With r2SCAN, we obtain for Na3Cr(PO4)2 [C2/m] a mean atomic volume of 11.1 Å3/atom.

Calculations on MnFe2As3 [Cmc21] with r2SCAN yield a theoretical density of 7.22 g cm⁻³, a signed distance to the hull of all other phases (positive above) of 53 meV per atom, a cohesive energy of 3.69 eV/atom and a density of states at the Fermi level of 0.41 per eV per atom.

Calculations on KAgO [I4/mmm] with HSE06 yield an enthalpy of formation of -0.77 eV/atom.

With HSE06, we obtain for IrVO4 [Cc] a calculated smallest direct gap of 1.22 eV.

With r2SCAN, we obtain for Cs5Fe4S9 [C2/m] a maximum local moment m_max of 3.27 Bohr magnetons, a volume magnetization μ_0M of 0.02 T and an energy advantage of parallel spin alignment over the best alternative arrangement of -574 meV per magnetic atom.

Calculations on CsBeSF [P-6m2] with HSE06 yield a calculated energy gap of 3.99 eV.

With r2SCAN+U fit to orders, we obtain for LuMgV2O6 [P1] a spin-wave stiffness D from energy mapping of 104 meV Å².

With HSE06, we obtain for KTa(BO3)2 [R-3m] a calculated smallest direct gap of 4.60 eV.

With r2SCAN, we obtain for Cu4GeO8 [F-43m] a theoretical density of 5.52 g cm⁻³, a signed distance to the hull of all other phases (positive above) of 108 meV per atom and a cohesive energy of 4.04 eV/atom.

Calculations on MnF4 [I-42m] with r2SCAN+U yield a net spin moment of 0.00 Bohr magnetons per atom.

Calculations on RbTeBr5 [C2] with r2SCAN+rVV10 yield a net spin moment of 0.00 Bohr magnetons per atom.

Calculations on ZrFe4P2 [P42/mnm] (no spin) with r2SCAN yield a theoretical density of 7.60 g cm⁻³, a cohesive energy of 4.88 eV/atom and a density of states at the Fermi level of 1.024 per eV per atom.

With r2SCAN, we obtain for KNiO2 [Cmcm] (remark: the magnetic order is undecided) a net spin moment of 0.25 Bohr magnetons per atom.

Calculations on Ni3Ga7 [Im-3m] with PBE yield a calculated energy gap of 0.00 eV.

Calculations on CoBe4Al [F-43m] with PBE yield a bulk modulus B of 153 GPa.

With PBE, we obtain for Tl3FeF6 [R-3] an enthalpy of formation of -1.98 eV/atom.

With r2SCAN+U, we obtain for SrLaMn2O5 [P4/mmm] a theoretical density of 5.74 g cm⁻³, a signed distance to the hull of all other phases (positive above) of 8 meV per atom and a density of states at the Fermi level of 0.08 per eV per atom.

With PBE force theorem, we obtain for Zr5MnTl3 [P63/mcm] (transition: Néel) a Curie–Weiss temperature from the magnetic force theorem of -332 K and a magnon bandwidth from the magnetic force theorem of 27 meV.

With PBE, we obtain for full-Heusler Ru2NbGa a mean atomic volume of 14.9 Å3/atom.

With r2SCAN, we obtain for pyrite CoS2 a maximum local moment m_max of 1.05 Bohr magnetons, a volume magnetization μ_0M of 0.28 T, an abs((N_↑ − N_↓)/(N_↑ + N_↓)) at E_F of 100 % and an energy advantage of parallel spin alignment over the best alternative arrangement of 48 meV per magnetic atom. Experimentally, CoS2 (Pa-3) has an ordered moment of 0.85 μB (for Co, neutron diffraction) and a saturation moment per atom of 0.28 μB (pyrite).

Calculations on SrMnFeO4 [Cc] with r2SCAN yield a maximum local moment m_max of 3.48 Bohr magnetons, a volume magnetization μ_0M of 0.12 T and an energy advantage of parallel spin alignment over the best alternative arrangement of -301 meV per magnetic atom.

Calculations on Li2TiSnO5 [P4/nmm] with HSE06 yield an enthalpy of formation of -2.27 eV/atom.

Calculations on Mn2OSe [P-4m2] with r2SCAN+rVV10 yield a calculated energy gap of 0.80 eV.

With the RPA on formation and cohesion (on PBEsol's orbitals), we obtain for layered α-LiAlO2 a RPA energy of formation ΔE_f of -2.99 eV/atom and a RPA cohesive energy of 5.36 eV/atom. When LiAlO2 (P41212) is measured, the formation enthalpy is -1188 kJ/mol (298.15 K, isoperibol solution calorimetry).